Calculations on a neutral vacant Sc site (site 3 of 4) in scandium nitride (Sc8N5) [R-3m] (supercell size: 52 atoms, chemical potential limit: Sc-rich) with r2SCAN+rVV10 yield an E_form of 5.32 eV. With PBEsol, we obtain for ordered PbS0.25Se0.25Te0.5 [Cm] a wavenumber of the lowest-lying optical phonon at the Brillouin zone centre (negative if imaginary) of 26.55 cm-1. Calculations on a neutral Te-on-Sn antisite in thallium manganese tin telluride (Tl2MnSnTe4) [I-42m] (relative to the pure elements, supercell of 32 atoms) with LDA (remark: not the ground state; doubtful: it includes the strain energy of another functional's geometry) yield an E_form of 1.31 eV. Calculations on the (001) facet of calcium lead telluride (Ca4PbTe5) [I4/mmm] (t_film = 15.8 Å) with HSE06 yield an average distance from each atom to its closest neighbor of 3.165 Å, a slab thickness between the outermost nuclei of 13.02 Å and a shortest nearest-neighbor distance of 3.100 Å. Calculations on substitutional Nb on the Hf site in intermetallic Hf4RuRh3 [I4/mmm] (1 out of 16) with r2SCAN yield a unit cell dimension a of 4.513 Å, a c of 13.39 Å, an avg. dopant–NN distance (14 neighbors) of 2.995 Å and a change in cell volume per atom of -0.391 %. With OFR2, we obtain for titanium zinc antimonide (Ti5ZnSb2) [I4/mcm] a calculated electronic band gap of 0.00 eV. With PBEsol, we obtain for the (001) facet of beryllium arsenide (BeAs2) [P21/c] (t_film = 11.0 Å) an E_surf of 0.96 J/m2. Calculations on intermetallic HfZr4In [P2/m] with r2SCAN yield a calculated electronic band gap of 0.00 eV. With r2SCANh, we obtain for strontium aluminum vanadium oxide (SrAlVO5) [C2/c] a calculated largest energy gap near the Fermi level of 3.521 eV and a calculated occupied-unoccupied gap of 3.521 eV. Calculations on a neutral interstitial O atom in SnSTe [C2] (periodic cell with 36 atoms) with HISS yield a calculated largest energy gap near the Fermi level of 2.092 eV and a calculated occupied-unoccupied gap of 2.092 eV. Calculations on a neutral Ge vacancy (site 1 of 4) in SnGeSe2 [Cm] (48-atom cell) with r2SCAN yield a mean outward NN displacement Δr around the defect of 0.216 Å and a displacement d_max of the most displaced host atom of 0.486 Å. With MS-B86bl, we obtain for the (10-10) facet of silver chromium oxide (Ag2CrO2) [P-3m1] (t_film = 10.1 Å) (remark: doubtful: it includes the strain energy of another functional's geometry) an E_surf of 0.93 J/m2. Calculations on MgAsSe3 [R-3] with PET-OMAD-S+D3(BJ) (machine-learned potential) yield a bulk modulus B_0 of 34 GPa. Calculations on orthorhombic antiperovskite Ba3SiO with AK13 yield a calculated largest energy gap near the Fermi level of 1.030 eV and a calculated occupied-unoccupied gap of 1.030 eV. In experiments on it, the band gap is 0.62 eV (orthorhombic inverse perovskite, ceramic, 300 K, diffuse reflectance). Calculations on the (010) facet of Bi2InS4I [C2/m] (t_film = 7.9 Å) with HISS+SOC yield an ionization potential of 6.92 eV. With HSE06, we obtain for a neutral vacant Rh site in intermetallic Nb4Rh [R-3m] (supercell size: 35 atoms, chemical potential limit: Nb-rich) (remark: doubtful: it includes the strain energy of another functional's geometry) an E_form of 3.22 eV. With PET-OMat-S (machine-learned potential), we obtain for a neutral vacant Ni site in intermetallic Fe7Pt3Ni2 [P2/m] (relative to the pure elements, supercell of 24 atoms) an E_form of 1.80 eV. With SCAN, we obtain for β-Mn-type Mo3Al2C (remark: doubtful: it includes the strain energy of another functional's geometry) a formation energy of -0.20 eV per atom. With HSE06, we obtain for the (100) facet of indium gallium aluminum arsenide (InGa3Al2As6) [C2] (t_film = 12.1 Å) an average distance from each atom to its closest neighbor of 2.458 Å, a slab thickness between the outermost nuclei of 10.92 Å and a shortest nearest-neighbor distance of 2.425 Å. With PBEsol, we obtain for BaFeRhP2 [I-4m2] (remark: without LO-TO splitting) a highest phonon wavenumber at q = 0 (without LO–TO splitting) of 405 cm-1. With HSE06, we obtain for the (001) facet of ordered Rb0.8K0.2F [I4/m] (t_film = 11.1 Å) a calculated electronic band gap of 6.64 eV. With r2SCAN, we obtain for a (110) film of Sr2Ir (about 8 Å thick) a WF of 2.79 eV. With r2SCAN, we obtain for In substituting for W in Ta2NbWS8 [P-6m2] (1 in 4) (remark: doubtful: the cells may differ in a second way, such as a distortion that only some of them made, so their differences needn't come from the stated change) a N(E) within ~0.4 eV of E_F of 0.545 states/eV per atom. With r2SCAN, we obtain for calcium manganese vanadium oxide (Ca2Mn2VO8) [C2] an effective mass of electrons of 3.59 m_0.